Calculated properties

Calculations on spinel ZnCr2S4 with DFT-r2SCAN yield a largest site-resolved magnetic moment of 2.77 μB, a magnetic polarization J of 0.56 T and a magnetic energy difference ΔE = E_other − EFM (lowest-energy other order) of 1 meV per magnetic atom. When it is measured, the saturation moment per atom is 0.8571 μB (single crystal, in a saturating field, 1.5 K, pulsed-field magnetisation).
Calculations on Y2Cu2O5 in P21212 with DFT-r2SCAN yield a largest site-resolved magnetic moment of 0.64 μB, a magnetic polarization J of 0.00 T and a magnetic energy difference ΔE = E_other − EFM (lowest-energy other order) of -1.9 meV per magnetic atom.
With r²SCAN+U, we obtain for NiGe(BO3)2 in R-3, No. 148 (remark: the magnetic order is undecided) a largest site-resolved magnetic moment of 1.74 μB, a magnetic polarization J of 0.27 T and a magnetic energy difference ΔE = E_other − EFM (lowest-energy other order) of 0.0 meV per magnetic atom.
With DFT-r2SCAN, we obtain for MnHfN2 in P3m1, No. 156 a largest site-resolved magnetic moment of 3.62 μB, a magnetic polarization J of 0.00 T and a magnetic energy difference ΔE = E_other − EFM (lowest-energy other order) of -333 meV per magnetic atom.